Within DFT (PBEsol), the (10-10) surface of Ti2CO [R-3m] (3.5 Å film) is found to have a density of states within about 0.2 eV of the Fermi energy of 0.641 states/eV per atom.

Within rev-vdW-DF2, SnPtS4 [P3m1] is found to have a unit-cell parameter a of 3.621 Å and a lattice parameter c of 11.14 Å.

Within SevenNet-l3i5 (machine-learned potential), TiNbCu2 [P2/m] is found to have an E_f of 0.03 eV/atom.

A phosphorus substitutional on selenium (next to 4 Hg) in Hg3Zn3S4Se2 [P3m1] (1 in 6) was studied in DFT (PBEsol), where its ΔE_sub equals 0.90 eV.

A two-dimensional structure of TiSnS2Se2 [Cm] (2 layers) was studied in DFT (LDA), where its DOS(E_F) equals 0.200 states/eV per atom.

Within DFT (LDA), Cu2FeGeS4 [I-42m] (remark: not the ground state) is found to have a density of states within about 0.4 eV of the Fermi energy of 0.395 states/eV per atom, a spin polarisation in the vicinity of the Fermi level of -54.43 % and a maximum local spin moment of 2.982 Bohr magnetons. As measured, it has an ordered moment of 3.5 μB (for Fe, give or take 0.3, at 4.2 K, by neutron diffraction, on a powder).

A rubidium substitutional on potassium in sylvite (potassium chloride) (1 in 16) was studied in DFT (PBEsol), where its ΔE_sub equals 0.05 eV.

Within DFT (PBE), the (001) surface of Ru2GaBi [P21] (15.2 Å film) (remark: doubtful: it includes the strain energy of another functional's geometry) is found to have a surface energy σ of 0.58 J/m2.

Within MS2, a slab model of the (001) surface of RuCoSi2 (about 9 Å thick) is found to have a density of states within about 0.2 eV of the Fermi energy of 0.409 states/eV per atom.

In2AuSb3 [Imm2] was studied in DFT (PBE), where its density of states within about 0.2 eV of the Fermi energy equals 0.440 states/eV per atom.

Within PET-MAD-S 1.6 (machine-learned potential), the (010) surface of W3Mo [Immm] (9.0 Å film) is found to have a surface energy σ of 3.41 J/m2.

Within DFT (PBEsol), In substituting for Si (site 2 of 2) in SnSi3O8 [C2] (1 in 6) is found to have a total spin moment m_s of the cell of 1 Bohr magnetons and a maximum local spin moment of 0.134 Bohr magnetons.

A neutral As-on-P antisite (site 3 of 3) in a sheet of AsP (36-atom cell, P-rich) was studied in DFT (PBE) (remark: doubtful: it includes the strain energy of another functional's geometry), where its ΔE_f equals -0.07 eV.

The (010) surface of NaLiGa8 [C2/m] (8.4 Å film) was studied in AM05 (remark: doubtful), where its density of states within about 0.2 eV of the Fermi energy equals 0.276 states/eV per atom.

A sheet of Sb2Se2Te [R-3m] (2 layers) was studied in PBE0@PBE, where its theoretical E_g (direct) equals 1.234 eV.

Within DFT (PBE), Bi substituting for Mg in KMgAs [P4/nmm] (1 in 8) is found to have a unit-cell parameter a of 4.671 Å, a lattice parameter c of 7.894 Å, a mean dopant–neighbour distance over the 4 closest atoms of 2.973 Å and a ΔV_atom/V_atom of 4.481 %.

The (010) surface plane of WGeSi [Cmcm] (8.1 Å film) was studied in DFT (r2SCAN), where its work function Φ equals 4.40 eV.

Na4GeO3 [Cc] was studied in SevenNet-0 (machine-learned potential), where its θ_D from the mean sound velocity equals 339.2 K.

Within PET-OMat-S (machine-learned potential), the (10-10) surface plane of TaW2N3 [P-62m] (17.3 Å film) is found to have a surface energy σ of 1.83 J/m2.

ScBiGa2O6 [R3] was studied in WC (remark: doubtful), where its electron band mass equals 0.68 mₑ.

Sc2InGa3Al6P12 [P1] was studied in PET-OMat-S (machine-learned potential), where its E_f equals -0.56 eV/atom.

Within r²SCAN+D3(BJ)-ATM, a barium substitutional on sodium (site 1 of 2) in sodium octafluoroprotactinate(V) [I4/mmm] (1 in 6) (remark: doubtful: it includes the strain energy of another functional's geometry) is found to have a ΔE_sub of -1.62 eV.

The (001) surface plane of rock-salt potassium iodide (14.0 Å film) was studied in DFT (PBE), where its theoretical E_g (direct) equals 3.905 eV. Measurements on bulk KI (Fm-3m) find a band gap of 6.3 eV (direct).

TiNiSi4 [R-3m] was studied in LAK, where its density of states within about 0.4 eV of the Fermi energy equals 0.307 states/eV per atom.